Simulation summary

[GGA-PBEsol] NbVN2 (space group P-6, No. 174), (0001) plane strained biaxially by +3%: volume = 10.0 Å³/atom
[GGA-PBEsol] VWS2Se2, nanosheet: mean distance to the closest neighbouring atom = 2.394 Å, thickness between the outermost atoms = 3.146 Å, a-axis lattice constant = 3.215 Å, lattice constant b = 5.585 Å, average distance from the V site to its 6 nearest neighbors = 2.411 Å
[LDA] ordered NbS1.5Se0.5 (space group P3m1, No. 156) (remark: doubtful: it includes the strain energy of another functional's geometry): formation energy from the elements = -1.15 eV/atom
[GGA-PBEsol] ordered In0.75Ga0.25P0.75Sb0.25 (space group Pm, No. 6), +1% uniaxial deformation along [010]: total energy per atom referenced to zero strain = 0.612 meV per atom, applied uniaxial stress (σ > 0 for tension) = 0.781 GPa
[GGA-PBEsol] ordered Ga0.5In0.5N (space group R-3m, No. 166), keeping the GaScN2 lattice (remark: without LO-TO splitting): top zone-centre optical mode = 620 cm⁻¹
[PBE+D3(BJ)] Ga2TeSe (space group P3m1), at 2 GPa: volume = 25.6 Å³/atom
[GGA-PBE] Y2O2Te (space group I4/mmm): static k value = 27.9
[PET-OMat-S (machine-learned potential)] Mo2VN3 (space group P-6, No. 174): volume = 10.3 Å³/atom
[GGA-PBE] RhMoAl2 (space group P4/mmm): formation energy from the elements = -0.50 eV/atom
[HSE06@PBE] Ba4InNbO8 (space group C2/m, No. 12), under 6 GPa: theoretical band gap = 4.15 eV
[GGA-PBEsol] Ta2Si (space group I4/mcm), +0.5% biaxial strain in the (001) plane: volume = 16.0 Å³/atom
[GGA-PBEsol] PbTiO3, sheet: thickness between the outermost atoms = 4.449 Å, a-axis lattice constant = 5.149 Å, average distance from the Pb site to its 3 nearest neighbors = 2.224 Å
[GGA-PBEsol] YGa5N6 (space group P-3m1, No. 164): electron effective mass = 0.25 m_0
[r²SCAN] Co2MoVSb4 (space group P-6m2, No. 187) (remark: doubtful: it includes the strain energy of another functional's geometry): formation energy from the elements = 0.08 eV/atom
[PBE0@PBE] NaYZr2O6 (space group Amm2, No. 38): theoretical direct band gap = 6.150 eV
[PET-OMat-S (machine-learned potential)] PdAs2 (space group C2/c, No. 15): volume = 20.5 Å³/atom; vs experiment: PdAs2 (Pa-3): volume 17.87 Å³/atom (diffraction)